Calculated properties

hexagonal Pd3Mn in P63/mmc, No. 194 was studied in r2SCAN meta-GGA, where its formation energy equals -0.34 eV/atom.
tetragonal PdIr2Ru2Li in P4/mmm, No. 123 was studied in r2SCAN, intrinsic part, bands filled at 300 K, where its spin Hall conductivity in r2SCAN with the spin along its own flow equals 325 ħ/e S/cm and its spin Hall conductivity in r2SCAN equals 888 ħ/e S/cm.
BaMnFeF7 in P21/c was studied in r2SCAN+U, where its volume equals 13.8 Å³/atom. Experiment gives it a volume of 13.90 Å³/atom (diffraction).
Within r2SCAN+rVV10, tetragonal Y2AsSe in P4/mmm, No. 123 is found to have a bulk modulus of 87 GPa.
Within HSE06 hybrid DFT, CdI2-type magnesium diiodide in P-3m1, No. 164 is found to have a calculated least direct gap of 4.74 eV.
HgZnBe2Te4 in Pmm2 (carriers: both) was studied in HSE06 with spin-orbit coupling where it matters, over all directions, where its mean electron effective mass equals 0.23 m_e.
Within r2SCAN meta-GGA, monoclinic Bi3ScBa3 in C2/m, No. 12 is found to have a volume of 43.9 Å³/atom.
Within r2SCAN meta-GGA, tetragonal SnPd3Mg6 in P4/mmm, No. 123 is found to have a density of 5.19 g/cm³, an energy above competing phases of 84 meV/atom, a cohesive energy of 3.02 eV/atom and a states at Fermi level of 0.37 per eV per atom.
Within Meep, on r2SCAN, La2RuOs3 in R-3m (gap: HSE06, wavelength: 365, period: 100, width: 30, height: 150) is found to have a wire-grid extinction ratio at 365 nm of 32.9 dB and a wire-grid transmittance at 365 nm of 67 %.
monoclinic Mo2LiNaO4 in C2/m, No. 12 was studied in r2SCAN+U, where its density equals 5.40 g/cm³ and its energy above competing phases equals 17 meV/atom.
Within r2SCAN meta-GGA, orthorhombic SnZnF4 (010) in Pnna, No. 52 is found to have an ionization energy of 5.93 eV.
The (210) surface of Sn3Ge in P-4m2 was studied in r2SCAN meta-GGA, where its surface energy equals 0.73 J/m2.
trigonal Ti6Al2N9H2 in P-3m1, No. 164 (spin-orbit: if heavy) was studied in linear response in r2SCAN, where its electron-phonon coupling λ equals 0.67.
cubic Sn3As3P in I-43m, No. 217 (temperature: 300) was studied in Boltzmann equation in PET-MAD, on a structure that the potential relaxed and DFT didn't, where its mean width of the phonons, as a share of their frequency, at 300 K by the Boltzmann equation in a learned potential equals 0.55 %, its share of the heat-carrying phonons' scattering that is by four-phonon collisions at 300 K by the Boltzmann equation in a learned potential equals 11.8 % and its free path beyond which half of the heat is carried at 300 K by the Boltzmann equation in a learned potential equals 168.3 nm.
Within Boltzmann equation in r2SCAN, TlAlSiO4 in Pnma (temperature: 300) is found to have a mean width of the phonons, as a share of their frequency, in r2SCAN at 300 K of 20.8 %.
cubic Co7Ge (331) in Fm-3m, No. 225 was studied in r2SCAN meta-GGA, where its surface energy equals 2.29 J/m2.
Within Boltzmann transport at a constant relaxation time (r2SCAN's bands fitted to HSE06's, with spin-orbit coupling), titanite-type CaGe2O5 in C2/c, No. 15 is found to have a ratio of the best axis's peak power factor with electrons at 600 K to the worst axis's at that doping of 1.1, a ratio of the best axis's peak power factor with holes at 600 K to the worst axis's at that doping of 5.8 and a complexity factor with 10²¹ holes per cm³ at 600 K of 1.1.
The (103) surface of YAlO in P4/nmm was studied in r2SCAN meta-GGA, where its work function equals 3.45 eV.
tetragonal NiFeZr2Sb2 in I-42d, No. 122 (temperature: 600, doping: 21) was studied in a constant relaxation time in r2SCAN with spin-orbit coupling, where its Seebeck coefficient with 10²¹ electrons per cm³ at 600 K from the bands alone equals -92 μV/K and its Seebeck coefficient with 10²¹ holes per cm³ at 600 K from the bands alone equals 208 μV/K.
tetragonal Hg2SiSe4 in P-42m, No. 111 was studied in r2SCAN meta-GGA, where its net magnetic moment equals 0.00 μB/atom.
LiHf2Ta3P6 in P63/mcm was studied in r2SCAN meta-GGA, where its formation energy equals -0.97 eV/atom.
Within r2SCAN+rVV10, the (100) surface of InAl2BiSb2 in Imm2 is found to have an ionization energy of 4.73 eV.
Within r2SCAN meta-GGA, cubic YCa3O4 in Pm-3m, No. 221 is found to have a density of 4.15 g/cm³, an energy above competing phases of 77 meV/atom, a cohesive energy of 5.86 eV/atom and a states at Fermi level of 0.18 per eV per atom.
CoAlSe3 in R3m was studied in r2SCAN+rVV10, where its formation energy equals -0.60 eV/atom.
Within r2SCAN meta-GGA, double perovskite MgLa2GeO6 is found to have a formation energy of -3.12 eV/atom.
orthorhombic MnGe3O8 in Immm, No. 71 was studied in r2SCAN meta-GGA, where its volume equals 9.3 Å³/atom.
Within r2SCAN meta-GGA, trigonal Cr2Co4O9 (01-12) in P321, No. 150 is found to have an ionization energy of 5.40 eV.
orthorhombic Al2O (dialuminum monoxide) in Fmmm, No. 69 was studied in HSE06+D3, where its formation energy equals -1.06 eV/atom.
orthorhombic Be3SiAs2Te2 in Pmma, No. 51 was studied in r2SCAN+rVV10, where its net magnetic moment equals 0.00 μB/atom.
Within r2SCAN meta-GGA, cubic AlCa3O (211) in Pm-3m, No. 221 is found to have a surface energy of 0.91 J/m2.
cubic Al6Tl4Na4Si6O24BrF in P23, No. 195 was studied in HSE06 hybrid DFT, where its calculated band gap equals 5.37 eV.
rhombohedral Bi2Po5 in R-3m, No. 166 was studied in r2SCAN+D4, where its highest plasma frequency of any direction equals 7.30 eV, its resistivity times mean free path equals 11.8 10⁻¹⁶ Ω m², its resistivity times mean free path, along the best axis equals 10.8 10⁻¹⁶ Ω m² and its resistivity times mean free path, along the worst axis equals 14.6 10⁻¹⁶ Ω m².